Calculated properties

PW91 predicts that Ni3Al4 (space group #12) (+1% axial strain in the [001] direction) has a theoretical band gap of 0.00 eV. GFN1-xTB (tight binding) gives WMoS4 (space group #187) (remark: doubtful: it relaxed to a cell whose proportions differ from the given one's by over 8%) a theoretical band gap of 0.93 eV. When WMoS4 (alloy, P63/mmc) is measured, the band gap is 1.4 eV (photoluminescence at ambient conditions).